Simulation summary

orthorhombic Ge$_{2}$N$_{2}$O (Cmc2$_{1}$)
functional: HSE06
mean atomic volume: 13.9 Å³/atom
observed: volume 13.68 Å³/atom (diffraction)

tetragonal Au$_{2}$BrI (P$\bar{4}$2$_{1}$m)
functional: PET-MAD-S 1.6+D3(BJ) (machine-learned potential)
mean atomic volume: 29.4 Å³/atom

orthorhombic Cd$_{3}$Hg$_{2}$S$_{4}$Te (Imm2), (100) in-plane biaxial strain of +3%
functional: PET-MAD-S 1.6 (machine-learned potential)
mean atomic volume: 28.2 Å³/atom

CaAu2Te2 (P-3m1)
functional: optPBE-vdW
mean atomic volume: 29.8 Å³/atom

solid hydrogen peroxide (HO), (110) in-plane biaxial strain of +0.8%
functional: r²SCAN+D3(BJ)
mean atomic volume: 7.5 Å³/atom
observed: unstrained HO (P41212): volume 8.24 Å³/atom (diffraction)

tetragonal HfScCu (P4/mmm)
functional: PBEsol
mean atomic volume: 18.3 Å³/atom

monoclinic CdSnZn$_{2}$Te$_{4}$ (C2/m)
functional: HSE06
mean atomic volume: 26.5 Å³/atom

orthorhombic Ti$_{5}$VNiPd (Pmm2), (100) in-plane biaxial strain of +4.5%
functional: r²SCAN+SOC
mean atomic volume: 15.8 Å³/atom

trigonal NbTi$_{5}$C$_{6}$ (P$\bar{3}$m1), uniaxial strain ∥ [0001]: +1.5%
functional: GFN1-xTB (tight binding)
mean atomic volume: 9.4 Å³/atom

trigonal Au$_{9}$InSb$_{2}$ (P$\bar{3}$m1)
functional: WC
mean atomic volume: 18.7 Å³/atom

hexagonal HfPd$_{2}$ (P6/mmm)
functional: HISS
mean atomic volume: 17.1 Å³/atom

trigonal barium silicide (P$\bar{3}$m1)
functional: PET-OMAD-S (machine-learned potential)
mean atomic volume: 24.6 Å³/atom
observed: volume 25.20 Å³/atom (diffraction)

orthorhombic Be$_{2}$HgZnTe$_{4}$ (Pmm2)
functional: HSE06
mean atomic volume: 26.9 Å³/atom

tetragonal ZrHfZn (I4mm)
functional: LDA
mean atomic volume: 18.8 Å³/atom

Ba2SnPb3O6 (P1)
functional: BEEF-vdW
mean atomic volume: 23.4 Å³/atom

rhombohedral LaYO$_{2}$ (R$\bar{3}$m), P = 3 GPa
functional: GAM
mean atomic volume: 20.7 Å³/atom

B2 CoAl (Pm-3m), +1% biaxial strain in the (111) plane
functional: EAM (force field)
mean atomic volume: 13.2 Å³/atom

MgSbAs (I212121)
functional: HSE06
mean atomic volume: 27.2 Å³/atom

trigonal Sc$_{2}$AlN$_{3}$ (P$\bar{3}$m1), (0001) in-plane biaxial strain of -0.5%
functional: HSEsol
mean atomic volume: 10.0 Å³/atom

tetragonal Mg$_{2}$GeSiSb$_{4}$ (I$\bar{4}$)
functional: PET-OMat-S (machine-learned potential)
mean atomic volume: 31.8 Å³/atom

Nb6Pt3CuNi2 (C2/m)
functional: r²SCAN
mean atomic volume: 15.3 Å³/atom

cubic Na$_{2}$LiSb (F$\bar{4}$3m)
functional: vdW-DF-cx
mean atomic volume: 23.5 Å³/atom

hexagonal tantalum heminitride (P6$_{3}$/mmc)
functional: r²SCAN
mean atomic volume: 13.4 Å³/atom

hexagonal BaLiP (P6$_{3}$/mmc)
functional: PBEsol
mean atomic volume: 24.7 Å³/atom